First-principles data

formula	space group	case	method	remark	result	experiment
ordered BCl$_{0.5}$Br$_{2.5}$	No. 6	at 8 gigapascals	HSE06+D3	-	cell parameter a 5.775 Å; b lattice parameter 5.858 Å; c 5.798 Å; ρ$_{calc}$ 4.452 g/cm³; average distance from each atom to its closest neighbor 1.832 Å; shortest Cl–neighbor distance in the first coordination shell 1.716 Å	-
Li$_{2}$Ni$_{3}$Si	No. 166	-	PET-OMat-S (machine-learned potential)	-	elastic stiffness coefficient c$_{44}$ 57.24 GPa; polycrystalline Poisson's ratio ν (Hill average) 0.277; longitudinal wave velocity of the polycrystalline aggregate 6.261 km/s; transverse elastic wave velocity in the polycrystal 3.476 km/s; Θ$_{D}$ (elastic) 498.6 K	-
RuSi	No. 62	using the NiSi cell parameters	v2-sregTM	-	density of electronic states g(E) within roughly 0.2 eV on either side of the Fermi level 0.639 states/eV per atom	-
SrAuZnGa	R3m	-	MACE-MPA-0 (machine-learned potential)	-	modulus of rigidity (Hill average) 20.07 GPa; Hill Young's modulus E$_{H}$ 52.59 GPa; elastic stiffness coefficient c$_{11}$ 91.50 GPa; elastic stiffness coefficient c$_{12}$ 49.92 GPa; elastic stiffness coefficient c$_{13}$ 20.20 GPa; elastic stiffness coefficient c$_{33}$ 66.61 GPa	-
cubic CsCdCl$_{3}$	No. 221	(001) biaxial strain, ε$_{∥}$ = +4.5%, ε$_{⊥}$ = 0	GGA-PBEsol	-	theoretical smallest valence-to-conduction band gap at the same k-point 1.883 eV	unstrained CsCdCl3 (P63/mmc): optical gap 4.75 eV (optical absorption)
Bi$_{4}$Se$_{4}$Br$_{3}$Cl	No. 8	-	r2SCAN+D3(BJ)	-	formation energy per atom -0.7 eV atom⁻¹	-
ZrTi2TaN4	P2/m	-	GGA-PBEsol	-	density of electronic states g(E) within roughly 0.2 eV on either side of the Fermi level 0.407 states/eV per atom; modulus of rigidity (Hill average) 179.4 GPa; Hill Young's modulus E$_{H}$ 448.3 GPa; polycrystalline Poisson's ratio ν (Hill average) 0.250; longitudinal wave velocity of the polycrystalline aggregate 7.899 km/s; transverse elastic wave velocity in the polycrystal 4.563 km/s	-
K$_{2}$MgGeSe$_{2}$S$_{2}$	No. 5	-	GGA-PBEsol	-	relative permittivity ε$_{r}$ (electronic contribution, averaged over directions) 4.967; n$_{avg}$ (long-wavelength limit, mean over directions) 2.229	-
Se$_{2}$O	No. 5	-	r2SCAN+D4	doubtful: it relaxed to a cell whose proportions differ from the given one's by over 8%	V/N 20 Å³/atom	-
Zr$_{4}$B$_{2}$TeSe	No. 187	using the Zr$_{4}$C$_{2}$TeSe cell parameters	r²SCAN	-	average distance from each atom to its closest neighbor 2.503 Å; mean distance between the boron site and the 6 closest atoms 2.393 Å	-
Rb$_{2}$SiCl$_{6}$	No. 225	-	GGA-PBEsol	-	formation energy per atom -1.6 eV atom⁻¹	-
Co$_{3}$PdGeSi$_{3}$	No. 146	-	PET-OMat-S (machine-learned potential)	-	minimum optical phonon frequency ω$_{min}$ at the Γ point (imaginary modes negative) 117.4 cm⁻¹	-
Ba$_{2}$MgSe$_{2}$I$_{2}$	No. 139	-	GGA-PBEsol	without LO-TO splitting	ω$_{max}$(Γ) 300 cm⁻¹	-
alpha-PbO2-type TiO$_{2}$	-	uniaxial [010] strain of -1.2%	HISS	-	theoretical energy gap 5.0 eV	TiO2 (Pbcn): band gap 3.18 eV (powder, nanostructure, valence-loss EELS and UV-VIS diffuse reflectance)
fcc Ir	-	(111) biaxial strain, ε = +1.6%	LDA	-	V/N 14 Å³/atom	unstrained Ir (Fm-3m): volume 14.15 Å³/atom (diffraction)
LaLuO$_{3}$	No. 187	-	GGA-PBEsol	-	elastic stiffness coefficient c$_{13}$ 52.81 GPa; elastic stiffness coefficient c$_{33}$ 333.6 GPa; elastic stiffness coefficient c$_{44}$ 31.52 GPa; polycrystalline Poisson's ratio ν (Hill average) 0.341; longitudinal wave velocity of the polycrystalline aggregate 5.151 km/s; transverse elastic wave velocity in the polycrystal 2.531 km/s	-
ZrHf$_{3}$Al$_{2}$C$_{2}$	No. 156	-	r2SCAN+rVV10	-	formation energy per atom -0.8 eV atom⁻¹	-
RuAg	No. 221	-	r²SCAN	-	density of electronic states g(E) within roughly 0.2 eV on either side of the Fermi level 1.511 states/eV per atom; average v$_{F}$ 3.640 10⁵ m/s	-
CaO3	Aea2	-	HSE06	-	theoretical energy gap 4.7 eV	-
CsLiHgSe$_{2}$	No. 119	-	PET-OMat-S+D3(BJ) (machine-learned potential)	-	elastic stiffness coefficient c$_{44}$ 13.28 GPa; polycrystalline Poisson's ratio ν (Hill average) 0.269; longitudinal wave velocity of the polycrystalline aggregate 2.665 km/s; transverse elastic wave velocity in the polycrystal 1.498 km/s; Θ$_{D}$ (elastic) 163.7 K	-
Ta$_{2}$WCu	No. 225	-	SevenNet-0 (machine-learned potential)	-	minimum optical phonon frequency ω$_{min}$ at the Γ point (imaginary modes negative) 64.48 cm⁻¹	-
Ba$_{2}$FeH$_{6}$	No. 225	-	MS-B86bl	-	V/N 14 Å³/atom	-
alpha-PbBiVO$_{5}$	-	at 7.5 gigapascals	GGA-PBEsol	-	V/N 14 Å³/atom	-
ordered GaP$_{0.6}$Sb$_{0.4}$	No. 160	-	PET-OMat-S (machine-learned potential)	-	modulus of rigidity (Hill average) 34.92 GPa; Hill Young's modulus E$_{H}$ 87.14 GPa; elastic stiffness coefficient c$_{11}$ 106.3 GPa; elastic stiffness coefficient c$_{12}$ 32.71 GPa; elastic stiffness coefficient c$_{13}$ 29.28 GPa; elastic stiffness coefficient c$_{33}$ 123.5 GPa	-